formula  space group  method  volume per atom [Å³/atom]  experiment
Ba3TiS5  #62  r2SCAN+rVV10  28.0  Ba3TiS5 (I4/mcm): volume = 27.40 Å³/atom (diffraction)
AlSiS3  C2/m  r2SCAN+rVV10  19.3  -
Fe3PtAl2  P-3m1  DFT (PBE)  12.9  -
Sr2GaSbO6  R-3  hybrid DFT (HSE06)  12.2  -
Pt2Ga7Si  #115  DFT (r2SCAN)  17.6  -
phase III KNO3  -  DFT (r2SCAN)  15.1  volume = 15.92 Å³/atom (diffraction)
Cr(SH)S  #160  r2SCAN+rVV10  16.1  -
La3P2I  #164  r2SCAN+rVV10  30.0  -
K2LiAs  #63  r2SCAN+rVV10  29.8  -
Cs2Ga2As2O7  #44  r2SCAN+rVV10  19.3  -
LiPtGa2  Fm-3m  DFT (r2SCAN)  14.2  volume = 13.87 Å³/atom (diffraction)
TlAsS2  #166  r2SCAN+rVV10  22.5  TlAsS2 (P21/c): volume = 25.76 Å³/atom (diffraction)
KMo4S8  #2  r2SCAN+rVV10  22.3  -
ZrTi3As2  I4mm  DFT (r2SCAN)  16.9  -
Li3WO3N  #31  DFT (r2SCAN)  11.1  -
ThW2O8  #87  DFT (r2SCAN)  19.4  -